monoclinic La4N2Se3 (space group C2/c) by r2SCAN+rVV10 => average volume per atom 25.2 A^3/atom
triclinic AgTi8O12(SO4)7 (space group P1) by DFT (r2SCAN) => average volume per atom 13.3 A^3/atom
orthorhombic Bi2TeO6 (space group Cmce) by r2SCAN+rVV10 => average volume per atom 13.2 A^3/atom
triclinic Tl2Te3O7 (space group P-1) by DFT (r2SCAN) => average volume per atom 18.5 A^3/atom
Lu2CdO4 (space group Fd-3m) by DFT (r2SCAN) => average volume per atom 14.7 A^3/atom
rhombohedral K2Pd2Sb (space group R-3m) by r2SCAN+rVV10 => average volume per atom 36.8 A^3/atom
scheelite-type barium molybdate(VI) (space group I41/a) by r2SCAN+rVV10 => average volume per atom 16.5 A^3/atom; vs lab value: volume = 16.67 Å³/atom (298 K, diffraction)
Na2Pb2S3 (space group C2/m) by r2SCAN+rVV10 => average volume per atom 27.9 A^3/atom
monoclinic SnMoO2 (space group C2/m) by DFT (r2SCAN) => average volume per atom 14.7 A^3/atom
Na2CuTaSe4 (space group C2/c) by DFT (r2SCAN) => average volume per atom 27.0 A^3/atom
trigonal As2Se (space group P-3m1) by r2SCAN+D4 => average volume per atom 23.0 A^3/atom
cubic Cu32O (space group Pm-3m), non-spin-polarized by DFT (r2SCAN) => average volume per atom 11.4 A^3/atom
orthorhombic Sc3BO6 (space group Pnma) by DFT (r2SCAN) => average volume per atom 10.8 A^3/atom
monoclinic HfO2 (space group P21/c) by PBE0 => average volume per atom 11.6 A^3/atom; vs lab value: volume = 11.53 Å³/atom (diffraction)
tetragonal Y2SiTe (space group I41/amd) by DFT (r2SCAN) => average volume per atom 27.5 A^3/atom
rhombohedral BaCu (space group R-3m) by r2SCAN+rVV10 => average volume per atom 34.8 A^3/atom
monoclinic Ba3NF3 (space group P21/m) by DFT (r2SCAN) => average volume per atom 22.8 A^3/atom
orthorhombic HoNi5Ga7 (space group Imm2) by DFT (r2SCAN) => average volume per atom 13.7 A^3/atom
tetragonal Sr8Rh3RuO16 (space group I-4) by DFT (r2SCAN) => average volume per atom 13.7 A^3/atom
monoclinic In7SbSe20 (space group Cm) by r2SCAN+rVV10 => average volume per atom 28.1 A^3/atom
tetragonal Zr2As3Se (space group P4mm) by r2SCAN+rVV10 => average volume per atom 19.3 A^3/atom
orthorhombic Sc3Co4P4 (space group Immm) by DFT (r2SCAN) => average volume per atom 13.1 A^3/atom
orthorhombic GaOF (space group Pnma) by DFT (r2SCAN) => average volume per atom 11.3 A^3/atom
tetragonal Zr3Te2 (space group I4/mmm) by DFT (r2SCAN) => average volume per atom 26.6 A^3/atom
rhombohedral ordered SnTe0.0625S1.9375 (space group R3m) by r2SCANh => average volume per atom 23.8 A^3/atom
1144-type CsSrFe4As4 by DFT (r2SCAN) => average volume per atom 22.1 A^3/atom
orthorhombic GaSb3O6 (space group Cmc21) by r2SCAN+rVV10 => average volume per atom 15.4 A^3/atom
tetragonal Mg2AuAlS4 (space group I-42m) by hybrid DFT (HSE06) => average volume per atom 21.8 A^3/atom
K2BrCl (space group R-3m) by DFT (r2SCAN) => average volume per atom 33.5 A^3/atom
BaSn3O4 (space group P-62c) by DFT (r2SCAN) => average volume per atom 19.6 A^3/atom
La3Ga5ZrO14 (space group P321) by r2SCAN+rVV10 => average volume per atom 13.3 A^3/atom
cryolite-type trisodium hexafluorochromate by r2SCAN+rVV10 => average volume per atom 11.9 A^3/atom; vs lab value: volume = 12.39 Å³/atom (diffraction)